According to rev-vdW-DF2, Lu (P63/mmc) has a cell volume per atom of 28.0 Å^3/atom. Experimentally, it has a volume of 29.50 Å³/atom (diffraction).

At the optB88-vdW level, sillenite-type Bi₁₂GeO₂₀ shows a heat of formation of -1.44 eV/atom.

At the optB88-vdW level, TlSe-type TlInTe₂ shows a cell volume per atom of 33.8 Å^3/atom. Experiment gives it a volume of 32.28 Å³/atom (diffraction).

According to MS2, sulvanite Cu₃VS₄ (remark: without LO-TO splitting) has a highest-frequency Γ mode without LO–TO splitting of 451 1/cm.

According to rev-vdW-DF2, wolframite-type MnWO₄ has a cell volume per atom of 11.3 Å^3/atom. Experiment gives it a volume of 11.58 Å³/atom (diffraction).

According to HSE06+D3, rhombohedral B₄C has a B_0 of 245 GPa. Experiment gives B4C (R-3m) a bulk modulus of 247 GPa.

At the DFT (LDA) level, chalcopyrite AgGaS₂ (remark: the highest polar mode's) shows a Γ-point TO mode frequency of 362 1/cm.

At the SCAN level, NaCl-type TmAs shows a heat of formation of -1.68 eV/atom. As measured, it has a formation enthalpy of -72.8 kcal/mol (NaCl structure).

At the vdW-DF3-opt2 level, C49 ZrSi₂ shows an isotropic shear modulus of 97.8 GPa, a Young's modulus (isotropic average) of 234 GPa, a Poisson coefficient ν in the isotropic approximation of 0.197, a stiffness matrix element C11 of 240 GPa, a stiffness matrix element C12 of 78.4 GPa and a stiffness matrix element C13 of 88.9 GPa. As measured, ZrSi2 (Cmcm) has a Young's modulus of 270 GPa (orthorhombic) and a Poisson's ratio of 0.22.

At the r²SCAN+U level, Mn₂SiO₄ (Pnma) (remark: in its own antiferromagnetic order) shows a net magnetic moment μ of 0.00 μ_B/atom.

At the B3LYP level, C15 CaAl2 (Fd-3m) shows an isotropic shear modulus of 35.5 GPa, a Young's modulus (isotropic average) of 87.1 GPa, a Poisson coefficient ν in the isotropic approximation of 0.228, a stiffness matrix element C11 of 105 GPa, a stiffness matrix element C12 of 27.4 GPa and a stiffness matrix element C13 of 27.4 GPa. Experiment gives it a Young's modulus of 85.5 GPa (nanoindentation) and a C11 of 97 GPa.

According to LAK, Ta₄AlC₃ (P6₃/mmc) has a cell volume per atom of 13.0 Å^3/atom. In experiments on Ta4AlC3 (P63/mmc), the volume is 12.64 Å³/atom (293 K, diffraction).

According to HSEsol, NaCl-type InTe (remark: the same as without the splitting, since it is a metal in HSEsol) has an ω_max(Γ) with LO-TO splitting of 85.9 1/cm.

At the PBE+U level, inverse spinel NiFe₂O₄ (Imma) shows a net magnetic moment μ of 0.29 μ_B/atom. When NiFe2O4 (inverse spinel, Fd-3m) is measured, the saturation moment per atom is 0.329 μB (0 K).

At the DD-RSH-CAM with spin-orbit coupling level, KInS2 (C2/c) (on the r2SCAN+rVV10 structure) shows a theoretical E_g of 4.18 eV.

According to r²SCAN0, LiV₃O₈ (P2₁/m) (remark: without LO-TO splitting) has a highest-frequency Γ mode without LO–TO splitting of 1139 1/cm.

At the DD-RSH-CAM with spin-orbit coupling level, marcasite FeTe₂ (Pnnm) (single point on the r2SCAN geometry) shows a theoretical smallest valence-to-conduction band separation at the same k-point of 1.38 eV.

According to DFT (LDA), CeMoO₄Cl (Pc) has a net magnetic moment μ of 0.08 μ_B/atom.

At the optB86b-vdW level, TiOCl (Pmmn) shows a heat of formation of -2.53 eV/atom. Experiment gives TiOCl (Pmmn) a formation enthalpy of -180 kcal/mol (298 K).

At the G₀W₀@PBE level, Ba2InSbSe5 (Cmc21) (on the r2SCAN+rVV10 structure) shows a theoretical smallest valence-to-conduction band separation at the same k-point of 2.10 eV.

According to rev-vdW-DF2, V₆O₁₃ (C2/m) has a heat of formation of -2.50 eV/atom. Experiment gives it a formation enthalpy of -1062 kcal/mol, or -2.424 eV/atom (298 K).

At the hybrid DFT (HSE06) level, CsCl-type TlCl (geometry: r2SCAN-rVV10) shows a theoretical E_g of 2.73 eV. As measured, it has a band gap of 3.2 eV (cubic).

According to optB88-vdW, cubic Laves phase LuAl2 (Fd-3m) has a lattice parameter along the a axis of 7.725 Å. Experimentally, it has a = 7.742 Å (powder XRD).

According to LAK, FeGe(OH)6 (P1) has a net magnetic moment μ of 0.14 μ_B/atom.

At the hybrid DFT (HSE06) level, BaSrTi₂O₆ (Fm3̄m) shows a theoretical smallest valence-to-conduction band separation at the same k-point of 3.30 eV. Measurements on BaSrTi2O6 (alloy, Pm-3m) find a smallest direct gap of 3.96 eV (film, optical transmittance).

At the optB86b-vdW level, Na₃Si₁₇ (Fd3̄m) shows a heat of formation of 0.00 eV/atom.

According to rVV10, blue gold (AuIn₂) has a B_0 of 50 GPa.

According to LC-ωPBE, Cs₂CdGe₃S₈ (P2₁2₁2₁) (geometry: r2SCAN-rVV10) has a theoretical smallest valence-to-conduction band separation at the same k-point of 8.45 eV. As measured, it has a band gap of 3.38 eV (orthorhombic).

At the r²SCAN+rVV10 level, TbMnO3 (Pnma) (remark: the highest of several in any direction; with HSE06's ε∞) shows a zone-center LO phonon frequency of 740 1/cm.

At the B3LYP level, rock-salt KI shows a theoretical E_g of 5.11 eV. In the lab, it shows a band gap of 6.3 eV (direct).

According to vdW-DF3-opt2, TmIn3 (Pm-3m) has a lattice parameter along the a axis of 4.571 Å. Experiment gives it a = 4.549 Å (diffraction).

According to r²SCAN+rVV10, corrected for spin-orbit coupling, Tl₂Te₃ (Cc) has a theoretical E_g of 0.33 eV. Measurements on Tl2Te3 (C2/c) find a band gap of 0.68 eV.